Task: estimate the Boltzmann equation in r²SCAN, with Nd's mass set to 300 result for Pb2Nd2O7 (Fd-3m) (temperature: 300, mass of: Nd, mass: 300.0).
Answer: share of κ_lat due to interband phonon tunnelling at 300 K (r2SCAN, Boltzmann equation, mass substitution on one element) 8 %, four-phonon scattering fraction for heat-carrying modes at 300 K from the Boltzmann transport equation with r2SCAN and an altered atomic mass for one element 6 % and mean free path above which phonons carry half of the heat at 300 K (Boltzmann transport equation, r²SCAN, altered mass for one element) 150.7 nm

Q: What does GGA-PBEsol give for PtBe (P4/mmm)?
A: The phonon-limited resistivity along the most conductive direction at 300 K is 4.91 μΩ cm, the resistivity anisotropy ρ_max/ρ_min is 1.24, the phonon contribution to the electrical resistivity at 77 K (Ziman formula) is 0.93 μΩ cm, the relative temperature coefficient of the electron-phonon resistivity, d(ln ρ)/dT, at 300 K is 0.39 % per K, the Drude relaxation time at 300 K is 17.4 fs and the plasma frequency (PBEsol) is 7.06 eV.

Task: estimate the r²SCAN+rVV10 result for L12 ScIn₃.
Answer: volume 22.3 Å^3/atom
When it is measured, the volume is 22.18 Å³/atom (diffraction).

Task: estimate the r2SCAN meta-GGA result for orthorhombic LuAP.
Answer: volume 9.9 Å^3/atom

Task: estimate the r2SCAN meta-GGA result for Zr5CuPb3 (P63/mcm).
Answer: ρ_calc 9.64 g cm⁻³, energy relative to competing phases -44 meV atom⁻¹, cohesion energy 4.93 eV/atom and Fermi-level density of states 0.68 per eV per atom

Task: estimate the r2SCAN meta-GGA result for titanium dioxide (P2/m, monoclinic).
Answer: volume 10.7 Å^3/atom
As measured, TiO2 (P42/mnm) has a volume of 10.41 Å³/atom (diffraction).

Q: What does r²SCAN+rVV10 give for NH₄Na₂I₃ (Cm, monoclinic)?
A: The calculated smallest direct band-gap energy Eg,dir is 4.15 eV.

Q: What does r²SCAN+rVV10 give for hexagonal lithium cadmium borate?
A: The enthalpy of formation is -2.17 eV/atom.

Task: estimate the HSE06 hybrid DFT result for LuAsO4 (I41/a).
Answer: enthalpy of formation -2.44 eV/atom

Q: What does r²SCAN+rVV10 give for Tl₂TiO₃ (Pnma, orthorhombic)?
A: The ρ_calc is 7.74 g cm⁻³ and the cohesion energy is 5.10 eV/atom.

Q: What does r2SCAN meta-GGA give for PdAg2 (I4/mmm)?
A: The calculated E_gap is 0.00 eV.

Task: estimate the r²SCAN+rVV10 result for Na₂LiPS₄ (I4̄2m, tetragonal).
Answer: hydrostatic piezoelectric charge coefficient 0.0 pC/N, maximum shear piezoelectric coefficient 70.6 pC/N and largest squared coupling factor of the thickness-shear mode 36.0 %